First-principles data

Within DFT-r2SCAN, Zr2TaSi2 [Immm] is found to have a ρ of 7.75 g/cc, a ΔE vs. competing phases of 139 meV atom⁻¹, an E_coh of 6.48 eV/atom and a D(EF) of 0.69 per eV per atom.
Within r2SCANh, BeIn7V7O28(SO4) [P1] is found to have a ΔHf of -2.2 eV/atom.
Within DFT-r2SCAN, ZnMoO4 [No. 82] is found to have a magnetization M of 0.0 μ_B/atom.
A neutral Cu vacancy in Pa2CuAu3 [P6/mmm] (Cu-rich) was studied in DFT-r2SCAN, where its energy of formation equals 1.1 eV.
A (001)-oriented surface of V6Cu7Al [No. 12] was studied in RPBE, where its RPBE E_ads(CO2, molecular) equals -0.17 eV.
Within DFT-r2SCAN, Hg2Nb2O7 [No. 227] is found to have a rigidity modulus of 75 GPa and a Young's modulus of elasticity of 195 GPa.
Within the study of a defect in HSE06 (with r2SCAN+rVV10's lattice and size correction), a S vacancy (V_S) in GeSeS [No. 14] is found to have a donor level below the CBM (HSE06) of 2.37 eV and a depth of the deepest S vacancy level from the nearest band edge (HSE06) of 0.43 eV.
A (10-10)-oriented surface of Ir3B [No. 194] was studied in DFT-r2SCAN, where its E_surf equals 2.2 J/m².
BaSb2As [No. 5] was studied in r2SCAN+rVV10, where its ΔHf equals -0.7 eV/atom.
A (041)-oriented surface of IrPt4Cu9Ga2 [No. 65] was studied in the study of adsorption in HSE06 (starting from r2SCAN+rVV10's structures), where its DFT-HSE06 adsorption energy of atomic carbon equals 2.78 eV.
When Cs4CdAs14 (P21/c) is measured, the volume is 33.59 Å³/atom (200 K, diffraction). Cs4CdAs14 [No. 5] was studied in r2SCAN+rVV10, where its average volume per atom equals 36 Å³ per atom.
Within DFT-HSE06, Cs3TaO3(O2) [No. 62] is found to have a calculated min. direct gap of 5.41 eV and a calculated band gap with SOC of 5.36 eV.
The (01-11) surface of SiP2O7NH3 [P3] was studied in r2SCAN+rVV10, where its E_surf equals 0.9 J/m².
CsNb6P3S6 [No. 189] was studied in r2SCAN+rVV10, where its area-averaged γ of the equilibrium crystal shape (ECS) equals 0.68 J/m², its fraction of the Wulff shape covered by the predominant {hkl} family equals 61 %, its Wulff shape flatness equals 3.57, its crystal elongation from the Wulff construction equals 1, its sphericity of the Wulff shape equals 0.72 and its formation energy E_f of 5 nm NPs equals -1.141 eV/atom.
NaTi3Ru2IrAlBi [No. 119] was studied in DFT-r2SCAN, where its ρ equals 8.15 g/cc, its ΔE vs. competing phases equals 59 meV atom⁻¹, its E_coh equals 5.27 eV/atom and its D(EF) equals 0.42 per eV per atom.
Within DFT (LDA), Ca7Pt3 [No. 186] is found to have a rigidity modulus of 12 GPa and a Young's modulus of elasticity of 33 GPa.